Calculated properties

CaGa₄O₇ (space group #15)
functional: PBE+D3
computed lowest direct bandgap: 2.487 eV

IrCo₃ (space group #187)
functional: GGA-PBE
density of states within about 0.2 eV of the Fermi energy: 1.178 states/eV per atom
mean Fermi speed: 2.846 10⁵ m/s
spin polarization near the Fermi level: -18.21 %
largest local magnetic moment (spin contribution): 1.717 Bohr magnetons
Drude plasma energy ħω_p averaged over directions: 5.642 eV
bare in-plane plasma frequency ωp,ab: 6.097 eV

In2GaAlP4 (space group P-4m2)
functional: r²SCAN
mean atomic volume: 22.9 A^3/atom

Ag₂Ge₂O₃ (space group #166), at a pressure of 6 GPa
functional: HSE06@PBE
computed lowest direct bandgap: 2.373 eV

InGa₂SbBi₂ (space group #156)
functional: GGA-PBEsol
density of states within about 0.2 eV of the Fermi energy: 0.073 states/eV per atom

MnSnO₂Br₂ (space group #25)
functional: vdW-DF-cx
net magnetic moment μ: 0.00 Bohr magnetons per atom

Sr₂NbSnO₆ (space group #123)
functional: r²SCAN
density of states within about 0.2 eV of the Fermi energy: 0.332 states/eV per atom

SnGeSeTe (space group R3m)
functional: r²SCAN
remark: doubtful
orientationally averaged effective hole mass (harmonic average): 0.145 mₑ

tetragonal PbTiO₃ (space group #99), -0.8% [110] uniaxial strain
functional: GGA-PBEsol
cell length a: 3.855 angstrom
c lattice constant: 4.262 angstrom
mass density: 7.945 g cm⁻³
mean nearest-neighbour distance: 1.993 angstrom
shortest Pb–neighbor distance in the first coordination shell: 2.499 angstrom
longest Pb bond length in the first coordination shell: 2.784 angstrom
experimental value: unstrained PbTiO3 (P4mm): a = 3.896 Å (perovskite cell, c/a 1.063), density 7.9 g/cm³ (single crystal)

monoclinic NaOH, +1.5% equibiaxial strain in (010)
functional: CHGNet 0.3.0 (machine-learned potential)
mean atomic volume: 11.5 A^3/atom
experimental value: unstrained NaOH (P21/m): volume 10.98 Å³/atom (diffraction)

SbNiO₃ (space group #167)
functional: revPBE
mean atomic volume: 11.3 A^3/atom

ordered Hf₀.₅Zr₀.₅BiBr, 2D form
functional: GGA-PBE
formation energy per atom: -0.61 eV atom⁻¹

WS₃ (space group #221), (001) in-plane biaxial strain of +4.5%, no out-of-plane cell relaxation
functional: optB88-vdW
elastic strain energy: 68.30 meV per atom
average in-plane stress (σxx + σyy)/2 (tensile > 0): 8.377 GPa

PdPt₃ (space group #123)
functional: GGA-PBEsol
formation energy per atom: -0.02 eV atom⁻¹

GaAlO₃ (space group #155), -2% equibiaxial strain in (0001)
functional: MACE-MPA-0 (machine-learned potential)
elastic strain energy: 11.93 meV per atom
average in-plane stress (σxx + σyy)/2 (tensile > 0): -10.47 GPa

LiMn₂O₃ (space group #15)
functional: MACE-MPA-0 (machine-learned potential)
remark: not the ground state
mean atomic volume: 10.5 A^3/atom

face-centered cubic Au
functional: GGA-PBEsol
bulk modulus B0: 175 GPa
experimental value: bulk modulus 167 GPa (fcc, commercial purity)

Zr₂FePd₃ (space group #166)
functional: GGA-PBEsol
mass density: 9.464 g cm⁻³
mean nearest-neighbour distance: 2.678 angstrom
cell length a: 5.256 angstrom
c lattice constant: 12.27 angstrom
average distance from the Pd site to its 12 nearest neighbors: 2.811 angstrom

PbSrZr2O6 (space group Amm2)
functional: RPBE
remark: doubtful: it includes the strain energy of another functional's geometry
formation energy per atom: -2.71 eV atom⁻¹

ordered Hf₀.₂₅Ti₀.₂₅Zr₀.₅S₂ (space group #12)
functional: GGA-PBE
cell length a: 12.39 angstrom
length of lattice vector b: 7.394 angstrom
c lattice constant: 7.178 angstrom
mass density: 4.043 g cm⁻³
mean nearest-neighbour distance: 2.500 angstrom
∠(a, c) of the conventional cell: 123.8 deg

CdZnSSe (space group P3m1)
functional: PET-OMat-S (machine-learned potential)
remark: without LO-TO splitting
ω_max(Γ): 261 cm-1

CoNiO₄, 2D form, εxx = +2%, other strain components zero, x ∥ shortest lattice vector
functional: HSE
largest local magnetic moment (spin contribution): 1.034 Bohr magnetons

Mn₂NiAu (space group #123)
functional: GGA-PBE
mass density: 10.49 g cm⁻³
mean nearest-neighbour distance: 2.611 angstrom
cell length a: 2.947 angstrom
c lattice constant: 6.664 angstrom
average distance from the Au site to its 12 nearest neighbors: 2.847 angstrom

CoNiGeSi (space group #47)
functional: LDA
remark: doubtful: it includes the strain energy of another functional's geometry
formation energy per atom: -0.27 eV atom⁻¹